DFT results

Compound	Symmetry	Case	Method	Remark	Calculated band gap [eV]	experimental value
Pd2CoMn	Pmmm	+0.5% uniaxial strain parallel to [001]	GGA-PBE	-	0.00	-
Mg3ZnO4	C2/m	-	optB88-vdW	-	3.20	-
AlGaIn2N4	Cm	-2% uniaxial strain parallel to [100]	HSE06@PBE	-	1.76	-
BiSbTe3	R3m	-	PBE+D3(BJ)	doubtful: the gap is so narrow that the bands may be crossed or inverted	0.08	-
Ruddlesden-Popper distrontium titanate	-	+2% equibiaxial strain in (110)	GGA-PBEsol	-	1.99	unstrained Sr2TiO4 (I4/mmm): band gap 3.25 eV (powder, photoelectrochemical photocurrent spectrum)
mullite-type Al4Bi2O9	-	-2% equibiaxial strain in (001)	GGA-PBE	-	2.42	-
Ge7Si3	R3m	+1.6% equibiaxial strain in (10-10)	HSEsol	-	0.57	-
Ti2Mo4Co7	R3m	-	GGA-PBEsol	-	0.00	-
SnGe3	P3m1	under +4.5% shear between [1-100] and [0001]	PW91	-	0.00	-
AlGaN2	P3m1	-	r2SCAN+D4	-	3.41	-
gallium monosulfide (GaS)	P6_3mc	in the unit cell of GaSe	HSE06@PBE	-	1.59	unstrained GaS (P63/mmc): band gap 2.53 eV
diantimony tritelluride (Sb2Te3)	Pnma	-	HSE06@PBE	-	0.65	Sb2Te3 (R-3m): band gap 0.3 eV (300 K)